Crystal	Symmetry	System	Method	Remark	Calculated electronic band gap [eV]	experiment
B$_6$Nb$_2$W	R$\bar{3}$m	in the Mo$_2$WB$_6$ lattice	hybrid DFT (HSE06)	-	0.00	-
RbRhTe2	R-3m	on the lattice of KRhTe2	hybrid DFT (HSE06)	-	1.12	-
O$_2$S	P2$_1$2$_1$2$_1$	-	r2SCAN+D3(BJ)	-	2.91	-
β-BeO	-	-	M08-HX	-	12.10	BeO (wurtzite, P63mc): band gap = 10.6 eV
LaOS	Cmce	-	hybrid DFT (HSE06)	-	2.50	optical gap = 2.56 eV (the onset of absorption within the sulphur pairs, at an unstated temperature, by diffuse reflectance, on a powder)
ordered Ge$_{0.5}$Si$_{0.5}$C	R3m	+1% strain along [0001], no Poisson relaxation	GFN1-xTB (tight binding)	-	0.67	-
COZr$_2$	P4/mmm	-	HISS+SOC	-	0.00	-
elpasolite AlH$_6$K$_2$Li	-	biaxially strained by +0.8% in the (001) plane	WC	-	2.35	-
Ge$_5$S$_5$SnTe	P3m1	biaxially strained by -2.4% in the (0001) plane	hybrid DFT (HSE06)	doubtful: so small a gap may close between the k-points	0.06	-
AgAlIn$_4$Se$_8$	P$\bar{4}$2m	-	CAM-B3LYP	-	3.90	-
AlGe$_2$Sb	I$\bar{4}$2d	in the GaGe$_2$Sb lattice	hybrid DFT (HSE06)	-	0.80	-
ordered Rb$_2$S$_{0.5}$Se$_{0.5}$	P4/mmm	biaxially strained by -1% in the (001) plane	HSE03+SOC	-	2.52	-